{"formula": "Ag5In", "sg": "#189", "xc": "HSEsol", "calculated band gap [eV]": 0.00}
{"formula": "Ti3GaC", "sg": "#63", "case": "uniaxial strain ε = -2.4% along [001]", "xc": "AM05", "calculated band gap [eV]": 0.00}
{"formula": "CaRhSi5", "sg": "#123", "case": "lattice parameters set to CaRhAl5 values", "xc": "DFT-r2SCAN", "calculated band gap [eV]": 0.00}
{"formula": "CsSrSb", "sg": "#129", "xc": "DD-RSH-CAM", "calculated band gap [eV]": 2.11}
{"formula": "In2Ga2P3As", "sg": "#160", "xc": "HSE12s", "calculated band gap [eV]": 1.38}
{"formula": "Mg2Zn4TeSSe4", "sg": "C2/m", "case": "on the lattice of Mg2Cd4TeSSe4", "xc": "DFT (LDA)", "calculated band gap [eV]": 0.00}
{"formula": "NaZnSH", "sg": "R-3m", "case": "on the lattice of NaZnSeH", "xc": "DFT-HSE06", "calculated band gap [eV]": 3.26}
{"formula": "Ba2CrVSO5", "sg": "#107", "case": "lattice parameters set to Ba2CrNbSO5 values", "xc": "OFR2", "calculated band gap [eV]": 0.45}
{"formula": "NaCa2InBr6", "sg": "R3", "xc": "r2SCANh", "calculated band gap [eV]": 4.21}
{"formula": "Sc2Al3Ge", "sg": "#166", "xc": "DFT-HSE06", "calculated band gap [eV]": 0.00}
{"formula": "BeAg2I2Br2", "sg": "#42", "xc": "DFT-HSE06", "calculated band gap [eV]": 3.60}
{"formula": "AsCl2Br", "sg": "#1", "case": "at 4 GPa", "xc": "rVV10", "calculated band gap [eV]": 1.72}
{"formula": "Mg2HgZnTe4", "sg": "#160", "xc": "PBE0-1/3", "calculated band gap [eV]": 2.50}
{"formula": "BaTa2O6", "sg": "P-31m", "case": "+3% biaxial strain in the (11-20) plane", "xc": "mBJ", "calculated band gap [eV]": 5.57, "measured": "unstrained BaTa2O6 (orthorhombic): band gap = 4.1 eV"}
{"formula": "InGa5As6", "sg": "#157", "xc": "GW (G0W0@HSE06)", "calculated band gap [eV]": 1.34}
{"formula": "CaMg5Se6", "sg": "#12", "case": "under biaxial strain of -1% in the (100) plane", "xc": "DFT-r2SCAN", "calculated band gap [eV]": 2.83}
{"formula": "Ca3Zn5S5Se3", "sg": "#156", "xc": "DFT (LDA)", "calculated band gap [eV]": 1.19}
{"formula": "Sr2ZnBi2", "sg": "#36", "xc": "evGW0@r2SCAN", "calculated band gap [eV]": 0.35}
{"formula": "BaSe", "sg": "#194", "xc": "DFT-HSE06", "calculated band gap [eV]": 2.55, "measured": "BaSe (Fm-3m): band gap = 3.7 eV"}
{"formula": "Sc3O", "sg": "#167", "xc": "DFT-HSE06", "calculated band gap [eV]": 0.00}
{"formula": "VRhSb", "sg": "#216", "xc": "TM", "calculated band gap [eV]": 0.00}
{"formula": "Sc3Tl2InTe6", "sg": "#12", "xc": "BEEF-vdW", "remark": "doubtful: the gap is so narrow that the bands may be crossed or inverted", "calculated band gap [eV]": 0.14}
{"formula": "MnPtNi2", "sg": "P4/mmm", "xc": "SCAN", "calculated band gap [eV]": 0.00}
{"formula": "CdMnCr4Se8", "sg": "#216", "xc": "mBEEF", "calculated band gap [eV]": 0.75}
{"formula": "RbZnP", "sg": "#194", "case": "lattice parameters set to KZnP values", "xc": "r2SCANh", "calculated band gap [eV]": 1.75}
{"formula": "La3CuSnSe7", "sg": "#173", "case": "under biaxial strain of -2.4% in the (0001) plane", "xc": "DFT-HSE06", "calculated band gap [eV]": 2.04}
{"formula": "MnAu2Ga", "sg": "#225", "case": "uniaxial strain ε = +1.2% along [110]", "xc": "r2SCAN+rVV10", "calculated band gap [eV]": 0.00}
{"formula": "Ba3SrO4", "sg": "Pm-3m", "case": "+4.5% shear strain between [110] and [001]", "xc": "DFT-HSE06", "calculated band gap [eV]": 3.43}
{"formula": "MoZn2Al", "sg": "P4/mmm", "case": "+3% shear strain between [100] and [001]", "xc": "HISS", "calculated band gap [eV]": 0.00}
{"formula": "Hg2Zn3Se4Te", "sg": "#160", "case": "at 8 GPa", "xc": "r2SCANh", "calculated band gap [eV]": 0.82}
{"formula": "BaSe3", "sg": "#63", "xc": "DFT-r2SCAN", "calculated band gap [eV]": 0.44, "measured": "BaSe3 (P-421m): band gap = 1.6 eV (powder, optical absorption edge)"}
{"formula": "ZrW2S5Se", "sg": "#8", "case": "(001) biaxial strain, ε∥ = +2.25%, ε⊥ = 0", "xc": "DFT-HSE06", "calculated band gap [eV]": 0.00}